Compound  Symmetry  expt.  Theory  Average volume per atom [Å3/atom]
silver(II) fluoride  #71  AgF2 (Pbca): volume 13.59 Å³/atom (diffraction)  r2SCAN+rVV10  13.6
CsMnNpCl6  #74  -  r2SCAN+U  36.0
GdSc3(BO3)4  #2  -  DFT (r2SCAN)  10.6
NaMn(CO3)2  #2  -  r2SCAN+U  10.4
Ba2Mg6Sn3  #189  -  DFT (r2SCAN)  29.8
LaNiPO  #129  volume 16.58 Å³/atom (296 K, diffraction)  DFT (r2SCAN)  16.6
ZrRu3Ga2  #123  -  DFT (r2SCAN)  14.8
K5BiO5  #15  -  DFT (r2SCAN)  19.5
NiAu2Zn  #225  -  DFT (r2SCAN)  14.6
Zr2CoGa2  #12  -  DFT (r2SCAN)  17.3
magnesium fluorosilicate  #225  -  DFT (r2SCAN)  12.2
CaMg2CrN4  #31  -  DFT (r2SCAN)  13.0
Mg6Ag5Al  #71  -  DFT (r2SCAN)  18.1
Fe2NbGa  P4/mmm  -  DFT (r2SCAN)  13.6
La12Fe6Sb  Im-3  -  DFT (r2SCAN)  28.9
Rb3NbTe2Se2  #42  -  r2SCAN+rVV10  38.9
Na6CoBr6Cl2  #166  -  r2SCAN+U+rVV10  25.3
AgMnP2S6  #5  -  r2SCAN+rVV10  20.6
Y6NiAs2  P-62m  -  DFT (r2SCAN)  24.7
Na4HfO4  #2  -  DFT (r2SCAN)  15.0
CdAl2Br6Cl2  P-3  -  r2SCAN+rVV10  31.8
TlRhMo2O8  #164  -  DFT (r2SCAN)  17.2
CrFe2Ni6  #69  -  DFT (r2SCAN)  11.0
ScRh6Si4  #187  -  DFT (r2SCAN)  14.1